SCAN predicts that Pt in Fm-3m has a DOS near EF (about ±0.4 eV) of 1.462 states/eV per atom.

HSE06@PBE predicts that HfGeO4 in Pmn2_1 has a calculated energy band gap of 5.65 eV.

SevenNet-l3i5+D3(BJ) (machine-learned potential) predicts that Al2InYO6 in Imm2 has a Hill-averaged shear modulus GH of 97.24 GPa, a Hill-averaged Young's modulus of 249.3 GPa, a highest Γ-point phonon frequency of the simulation cell of 742.1 cm⁻¹, an alloy formation enthalpy from the Imma parent compounds YAlO3 and InAlO3 of 8.505 meV atom⁻¹, a ν (Hill average) of 0.282 and an isotropic aggregate VP of 7.446 km/s.

rev-vdW-DF2 gives a freestanding sheet of Sc2Ge2S5 in P-3m1 (2-layer-thick film) a cleaving energy of 0.29 J/m^2.

PBE+rVV10L predicts that the (100) facet of Ir3V in I4/mmm (slab thickness = 9.5 Å) has a calculated energy band gap of 0.00 eV.

PBE predicts that a neutral interstitial B atom in Ga3Zr in C2/m (32-atom supercell) has a maximum host-atom displacement Δr_max of 0.427 Å.

PBE gives the (001) facet of Sn2CuAu in Pnnm (slab thickness = 8.8 Å) an average nearest-neighbor distance of 2.712 Å, a distance between the top and bottom atomic planes of the slab of 6.654 Å and a smallest interatomic separation of 2.672 Å.

PBE gives the (0001) facet of BiRb3 in P6_3/mmc (slab thickness = 11.6 Å) a valence band maximum below the vacuum level of 2.19 eV.

HSE06 gives the (001) surface of CuTaS3 in Pnma (17.5 Å film) a calculated energy band gap of 1.21 eV. In experiments on bulk CuTaS3 (Pnma), the band gap is 1.24 eV (photoluminescence).

PBE+D3(BJ) gives a neutral Sn vacancy (next to 3 S and 3 Te) in Sn2S2SeTe in P3m1 (24-atom cell) an average outward breathing displacement of the defect's nearest neighbours of -0.188 Å and a maximum host-atom displacement Δr_max of 0.869 Å.

HSE06@PBE predicts that ordered Hf0.5Zr0.5Se2 in C2/m (remark: doubtful: the step to a band edge, which was taken from another method's bands, may not hold here) has a calculated Eg (direct) of 0.946 eV.

PBE predicts that the (11-20) surface of InAlO3 in R3c (7.8 Å film) has a calculated energy band gap of 1.69 eV.

r2SCAN predicts that O substituting for N in a sheet of BN (1 in 16) has a work function Φ of 1.06 eV.

PBEsol gives GaInAl2O6 in R3 a Hill-averaged shear modulus GH of 108.6 GPa, a Hill-averaged Young's modulus of 277.1 GPa, a C11 of 394.5 GPa, a C12 of 162.9 GPa, a C13 of 109.1 GPa and a C33 of 322.1 GPa.

PBEsol gives the (11-20) facet of Bi2PdPtY2 in R3m (slab thickness = 4.7 Å) a valence band maximum below the vacuum level of 3.56 eV.

PBEsol predicts that the (100) surface of MgZn2O3 in Cmc21 (4.9 Å film) has a valence band maximum below the vacuum level of 6.35 eV.

PBE predicts that the (001) surface of AgP2 in P21/c (3.6 Å film) has a work function Φ of 5.15 eV.

LDA gives ZnCdSb3I in Cc a Hill-averaged shear modulus GH of 18.05 GPa, a Hill-averaged Young's modulus of 45.94 GPa, a ν (Hill average) of 0.273, an isotropic aggregate VP of 3.032 km/s and a vt (polycrystal) of 1.695 km/s.

PET-MAD-S 1.6 (machine-learned potential) predicts that a neutral vacant S site (site 4 of 4) in W3TaS8 in Pmm2 (supercell size: 24 atoms, reference: pure elements) (remark: doubtful: it includes the strain energy of another functional's geometry) has a ΔEf of 3.61 eV.

r2SCAN gives the (010) facet of In3PAs2 in Imm2 (slab thickness = 19.0 Å) an electron affinity χ of 4.11 eV.

LDA predicts that a film with its surfaces parallel to the (110) planes of ScYN2 (~10 Å thick ({100} of the parent cubic lattice)) has an electron affinity χ of 3.49 eV.

PBEsol predicts that SnHfCaBaO6 in I-4 has a CBM effective mass of 0.39 m_0.

PBEsol gives As on the P site (site 1 of 3) in Ni6Ca2P5 in I4/mmm (with 20% arsenic) an a-axis lattice constant of 3.850 Å, a cell parameter along the c axis of 24.00 Å, an avg. dopant–NN distance (5 neighbors) of 2.364 Å and a ΔV_atom/V_atom of 3.045 %.

LDA gives a freestanding sheet of HfSTe in P3m1 (1 monolayer) (remark: doubtful) a work function Φ of 5.00 eV.